First-principles data

r2SCAN predicts that Sc6Rh5Zn (space group Immm) (remark: metallic, and in good metals electrons carry most of the heat) has a K/G of 2.72, a longitudinal elastic wave velocity (vl) of 5.38 km/s, a transverse acoustic velocity of 2.67 km/s, a vm of 3.00 km/s, a TD of 348 K and an amorphous limit of the lattice thermal conductivity of 0.91 W/(m·K).
r2SCAN gives ThWO4(TeO3) (space group P21/c) a K/G of 2.28, a longitudinal elastic wave velocity (vl) of 4.47 km/s, a transverse acoustic velocity of 2.35 km/s, a vm of 2.63 km/s, a TD of 328 K and an amorphous limit of the lattice thermal conductivity of 0.90 W/(m·K).
r2SCAN gives La3Y4S8 (space group C2/m) (remark: metallic, and in good metals electrons carry most of the heat) a K/G of 1.73, a longitudinal elastic wave velocity (vl) of 5.45 km/s, a transverse acoustic velocity of 3.11 km/s, a vm of 3.46 km/s, a TD of 354 K and an amorphous limit of the lattice thermal conductivity of 0.77 W/(m·K).
r2SCAN gives CaMg3Cu (space group Cmmm) (remark: metallic, and in good metals electrons carry most of the heat) a K/G of 1.79, a longitudinal elastic wave velocity (vl) of 5.26 km/s, a transverse acoustic velocity of 2.98 km/s, a vm of 3.31 km/s, a TD of 347 K and an amorphous limit of the lattice thermal conductivity of 0.77 W/(m·K).
r2SCAN predicts that Ag2ZrAl (space group Fm-3m) (remark: metallic, and in good metals electrons carry most of the heat) has a K/G of 4.59, a longitudinal elastic wave velocity (vl) of 4.56 km/s, a transverse acoustic velocity of 1.87 km/s, a vm of 2.12 km/s, a TD of 241 K and an amorphous limit of the lattice thermal conductivity of 0.67 W/(m·K).
r2SCAN predicts that SrMg3(CO3)4 (space group R32) has a K/G of 2.46, a longitudinal elastic wave velocity (vl) of 7.13 km/s, a transverse acoustic velocity of 3.66 km/s, a vm of 4.10 km/s, a TD of 558 K and an amorphous limit of the lattice thermal conductivity of 1.7 W/(m·K).
r2SCAN gives Mg2CoGa3 (space group Cmcm) (remark: metallic, and in good metals electrons carry most of the heat) a K/G of 1.77, a longitudinal elastic wave velocity (vl) of 5.05 km/s, a transverse acoustic velocity of 2.87 km/s, a vm of 3.19 km/s, a TD of 380 K and an amorphous limit of the lattice thermal conductivity of 0.96 W/(m·K).
r²SCAN+rVV10 gives SrAsS3 (space group P1) a K/G of 3.62, a longitudinal elastic wave velocity (vl) of 3.37 km/s, a transverse acoustic velocity of 1.52 km/s, a vm of 1.71 km/s, a TD of 169 K and an amorphous limit of the lattice thermal conductivity of 0.39 W/(m·K).
r2SCAN gives calcium titanium sulfide (CaTiS3) (space group Pnma) a K/G of 1.78, a longitudinal elastic wave velocity (vl) of 6.82 km/s, a transverse acoustic velocity of 3.86 km/s, a vm of 4.29 km/s, a TD of 472 K and an amorphous limit of the lattice thermal conductivity of 1.1 W/(m·K).
r2SCAN gives Nb5VPt2 (space group P-4m2) (remark: metallic, and in good metals electrons carry most of the heat) a K/G of 2.21, a longitudinal elastic wave velocity (vl) of 5.49 km/s, a transverse acoustic velocity of 2.92 km/s, a vm of 3.26 km/s, a TD of 379 K and an amorphous limit of the lattice thermal conductivity of 0.96 W/(m·K).
r²SCAN+rVV10 predicts that Al2BiAs (space group I-42d) has a K/G of 1.76, a longitudinal elastic wave velocity (vl) of 4.50 km/s, a transverse acoustic velocity of 2.56 km/s, a vm of 2.85 km/s, a TD of 283 K and an amorphous limit of the lattice thermal conductivity of 0.60 W/(m·K).
r2SCAN gives BaGe7P12 (space group R-3) a K/G of 1.33, a longitudinal elastic wave velocity (vl) of 5.10 km/s, a transverse acoustic velocity of 3.12 km/s, a vm of 3.44 km/s, a TD of 367 K and an amorphous limit of the lattice thermal conductivity of 0.81 W/(m·K).
r2SCAN predicts that barium aluminate (BaAl2O4) (space group Pnma) has a K/G of 2.18, a longitudinal elastic wave velocity (vl) of 6.44 km/s, a transverse acoustic velocity of 3.44 km/s, a vm of 3.84 km/s, a TD of 503 K and an amorphous limit of the lattice thermal conductivity of 1.4 W/(m·K). When BaAl2O4 (P63) is measured, the Debye temperature is 428 K (polycrystal, calorimetric, relaxation calorimetry).
r2SCAN predicts that Ba3Al3Si2 (space group Cmcm) (remark: metallic, and in good metals electrons carry most of the heat) has a K/G of 1.31, a longitudinal elastic wave velocity (vl) of 4.58 km/s, a transverse acoustic velocity of 2.81 km/s, a vm of 3.11 km/s, a TD of 298 K and an amorphous limit of the lattice thermal conductivity of 0.59 W/(m·K).
r2SCAN gives NbMo2Ge6 (space group C222) (remark: metallic, and in good metals electrons carry most of the heat) a K/G of 1.41, a longitudinal elastic wave velocity (vl) of 6.16 km/s, a transverse acoustic velocity of 3.72 km/s, a vm of 4.12 km/s, a TD of 492 K and an amorphous limit of the lattice thermal conductivity of 1.2 W/(m·K).
r2SCAN predicts that ErPtGe2 (space group Immm) (remark: metallic, and in good metals electrons carry most of the heat) has a K/G of 2.29, a longitudinal elastic wave velocity (vl) of 4.25 km/s, a transverse acoustic velocity of 2.23 km/s, a vm of 2.50 km/s, a TD of 279 K and an amorphous limit of the lattice thermal conductivity of 0.68 W/(m·K).